1. orthorhombic lanthanum scandium oxide: PBE0 theoretical energy gap 6.63 eV [experiment: band gap = 6.0 eV (onset of optical conductivity)]
2. CeGe2Ru2 [I4/mmm]: r2SCAN theoretical energy gap 0.00 eV [experiment: band gap = 0 eV (a metal, no gap)]
3. mercuric molybdate [C2/c]: HSE06 theoretical energy gap 3.82 eV
4. Tb$_{2}$Pb$_{2}$O$_{7}$ [Fd$\bar{3}$m]: HSE06 (remark: 4f levels left out) theoretical energy gap 2.29 eV
5. WTaAgO$_{6}$ [Ima2]: HSE06 theoretical energy gap 3.84 eV
6. HfY$_{2}$O$_{5}$ [Cmcm]: evGW0 theoretical energy gap 6.56 eV
7. W$_{2}$CuDyO$_{8}$ [P2/c]: HSE06 (remark: 4f levels left out) theoretical energy gap 2.07 eV
8. lithium hexafluoroantimonate(V) [R$\bar{3}$]: HSE06 theoretical energy gap 7.70 eV